DFT results

PBE+U gives Bi$_{2}$CrNiO$_{6}$ in C2/c, no. 15 an enthalpy of formation of -1.67 eV atom⁻¹.
PBE+D3(BJ) gives rock-salt ZnO in Fm-3m (+4.5% biaxial strain in the (001) plane) a calculated band-gap energy of 0.55 eV. As measured, unstrained ZnO (phase not stated) has a band gap of 3.2 eV (probably optical gap).
AM05 gives Li$_{2}$HfMoO$_{6}$ in R3, no. 146 (+1.6% biaxial strain in the (0001) plane) an atomic volume of 11.7 Å³ per atom.
DFT-LDA predicts that As$_{4}$SeO in Pc, no. 7 has an atomic volume of 18.9 Å³ per atom.
MACE-MPA-0 (machine-learned potential) gives ordered Ta$_{0.5}$Nb$_{0.5}$Mo in Cmm2, no. 35 an enthalpy of formation of -0.07 eV atom⁻¹.
AM05 predicts that a freestanding sheet of WMo$_{2}$Re$_{2}$S$_{10}$ has an electron affinity χ of 4.28 eV.
GGA-PBEsol gives NiCoSi$_{2}$ in P4/mmm, no. 123 (on the lattice of IrCoSi2) a DOS within ~0.2 eV of E$_{F}$ of 0.628 states/eV per atom and an average v$_{F}$ of 3.738 10⁵ m/s.
PBE+D3(BJ) predicts that ordered AlSe$_{0.5}$S$_{0.5}$ in P-6m2, no. 187 (-2.25% biaxial strain in the (0001) plane, other dimensions held) has a ΔE vs. the undeformed cell of 9.772 meV/atom and a mean biaxial stress (tension positive) of -3.146 GPa.
GGA-PBEsol predicts that cubic perovskite cesium cadmium fluoride (-1% biaxial strain in the (001) plane) has a ΔE vs. the undeformed cell of 1.620 meV/atom and a mean biaxial stress (tension positive) of -1.330 GPa.
GGA-PBEsol predicts that ScGaAl$_{4}$N$_{6}$ in Cm, no. 8 has an atomic volume of 11.2 Å³ per atom.
GGA-PBE gives W2MoN3 in Amm2 (+3% biaxial strain in the (010) plane) an atomic volume of 10.8 Å³ per atom.
GGA-PBEsol predicts that Ba$_{3}$Si$_{6}$N$_{4}$O$_{9}$ in P3, no. 143 (+3% biaxial strain in the (0001) plane) has a ΔE vs. the undeformed cell of 15.36 meV/atom and a mean biaxial stress (tension positive) of 5.859 GPa.
vdW-DF-cx predicts that NaAgH$_{2}$O$_{2}$ in Pma2, no. 28 (+2.4% biaxial strain in the (010) plane) has a conduction-band effective mass of 0.64 m_e.
PBE+D3(BJ) predicts that Sn$_{2}$ZrS$_{6}$ in P-3m1, no. 164 has a conduction-band effective mass of 0.65 m_e.
r²SCAN gives Mg2CdIn2SiO8 in Cm a minimum first-shell coordination distance d$_{min}$ of Si of 1.655 Å and a longest center-to-vertex distance in the Si coordination polyhedron of 1.796 Å.
GGA-PBE gives ordered Ge$_{2.5}$Si$_{0.5}$N$_{4}$ in I-4, no. 82 (-1.5% biaxial strain in the (001) plane) a perpendicular strain ε$_{⊥}$ along the (001) normal of 1.611 %.
GGA-PBE gives cesium thallium trichloride in Pm-3m, no. 221 an enthalpy of formation of -1.35 eV atom⁻¹.
r2SCAN+rVV10 predicts that Bi$_{2}$Sr$_{2}$CaCu$_{2}$O$_{8}$ in I4/mmm, no. 139 (remark: doubtful) has a DOS within ~0.4 eV of E$_{F}$ of 0.157 states/eV per atom.
r²SCAN gives HfRhGe in P-62m, no. 189 a lattice parameter a of 6.570 Å, a unit-cell edge length c of 3.913 Å, a theoretical density of 12.06 g/cm³ and a mean nearest-neighbour distance of 2.603 Å. Experimentally, it has a = 6.591, c = 3.882 Å (X-ray powder diffraction).
HSEsol gives fluorite-type tin dioxide (on the lattice of ZrO2) a calculated minimum vertical band gap of 3.027 eV. Experiment gives unstrained SnO2 (tetragonal, P42/mnm) a band gap of 3.6 eV.
GGA-PBE gives Au$_{4}$InSn in C2, no. 5 (-0.8% biaxial strain in the (001) plane) a DOS within ~0.2 eV of E$_{F}$ of 0.300 states/eV per atom.
PBE+D3(BJ) predicts that CuMgS$_{2}$ in P-6m2, no. 187 has a DOS within ~0.4 eV of E$_{F}$ of 0.465 states/eV per atom.
GGA-PBEsol gives BaPbZr$_{2}$O$_{6}$ in Amm2, no. 38 (+2.4% biaxial strain in the (001) plane, other dimensions held) a mean biaxial stress (tension positive) of 7.770 GPa.
r2SCAN+SOC predicts that a sheet of Mo2Te3S (+4.8% biaxial strain in its plane) has a ΔE vs. the undeformed cell of 54.38 meV/atom and a mean in-plane 2D stress (positive = tensile) of 4.810 N/m.